Calculated properties

Within an estimate of Ce³⁺'s light (r²SCAN+U ΔSCF and a learned potential's force constants), rhombohedral YOF [R-3m] is found to have an estimated Stokes shift of the Ce³⁺ emission of 0.22 eV and an estimated spectral width of each of the two luminescence bands of trivalent cerium at 300 K of 202 meV.
CsS₁₂Se₄Zr₁₈ [Cmmm] was studied in r²SCAN, where its average volume per atom equals 20.8 A^3/atom.
Cs2MgS3 [Cc] was studied in r²SCAN+rVV10, where its formation energy equals -1.29 eV per atom.
AgBa₂HfLiO₈Sc₂Sr₂Te₂ [I4̄m2] was studied in HSE06, where its calculated band gap equals 2.96 eV.
Within RPBE, a La₂Ni₃(0 1 0) slab [Cmcm] is found to have a RPBE-calculated nitrogen adsorption energy ΔE_N* of -0.91 eV.
AgSe₆Ti₃ [P3̄1m] was studied in HSE06, where its calculated direct gap E_g^dir equals 0.66 eV.
scheelite YLF was studied in r²SCAN, where its modulus of rigidity (G) equals 34 GPa and its Young's modulus equals 90 GPa. Experiment gives LiYF4 (I41/a) a shear modulus of 32 GPa and a Young's modulus of 92 GPa (Voigt average of ultrasonic elastic constants).
CdCsLaTe₃ [Cmcm] was studied in r²SCAN+rVV10, where its formation energy equals -1.37 eV per atom.